Zr3NbO8 [P4/mmm], at 4.5 GPa
functional: LDA
unit cell dimension a: 3.510 Å
unit-cell edge length c: 9.860 Å
ρ$_{calc}$: 6.762 g cm⁻³
average nearest-neighbor distance ⟨d$_{NN}$⟩: 2.137 Å
average Nb-site bond length (8 nearest neighbors): 2.119 Å

beta-Li$_{3}$AsO$_{4}$, +0.5% equibiaxial strain in (001)
functional: PBE
unit cell dimension a: 6.367 Å
lattice parameter b: 5.473 Å
unit-cell edge length c: 5.014 Å
ρ$_{calc}$: 3.036 g cm⁻³
average nearest-neighbor distance ⟨d$_{NN}$⟩: 1.820 Å
shortest Li–neighbor distance in the first coordination shell: 1.960 Å
measured: Li3AsO4 (Pmn21): a = 6.276 Å (powder X-ray diffraction, on the paper's own axes); unstrained Li3AsO4 (orthorhombic, Pmn21): density 3.07 g/cm³ (288 K)

V$_{2}$MnSi [Fm$\bar{3}$m]
functional: PBEsol
unit cell dimension a: 5.770 Å
ρ$_{calc}$: 6.393 g cm⁻³
average nearest-neighbor distance ⟨d$_{NN}$⟩: 2.499 Å

InGaSSe [P3m1], +3% equibiaxial strain in (0001)
functional: PBE+D3(BJ)
unit cell dimension a: 3.927 Å
unit-cell edge length c: 15.81 Å
ρ$_{calc}$: 4.647 g cm⁻³
average nearest-neighbor distance ⟨d$_{NN}$⟩: 2.530 Å
shortest Se–neighbor distance in the first coordination shell: 2.520 Å
largest Se–ligand distance in the first coordination shell: 2.634 Å